When AgCd2GaSe3S in Cm is calculated with r²SCAN (remark: doubtful), the static k value is 10.1.
When TaV2Mo5 in I4/mmm is calculated with PET-OMAD-S (machine-learned potential), the atomic volume is 14.9 Å³ per atom.
We ran rVV10 on HfSnS2Te2 in P3m1 (remark: without LO-TO splitting) and found that its highest optical phonon frequency at Γ is 309 cm^-1.
We ran MACE-MPA-0 (machine-learned potential) on ScPdNiIn in F-43m and found that its E_f is -0.61 eV per atom.
We ran EAM (force field) on MoCu2Al in P2/m (remark: without LO-TO splitting) and found that its highest optical phonon frequency at Γ is 286 cm^-1.
We ran PBE0-1/3+SOC on Cu2SnSTeSe in P2_1 and found that its calculated smallest direct gap is 1.795 eV.
We ran GGA-PBEsol on Ca3AuN in Pm-3m and found that its atomic volume is 21.7 Å³ per atom. Measurements on it find a volume of 22.42 Å³/atom (diffraction).
When InB3P3As in P3m1 is calculated with LDA, the lowest Γ-point phonon frequency excluding acoustic modes (imaginary reported as negative) is 33.77 cm^-1.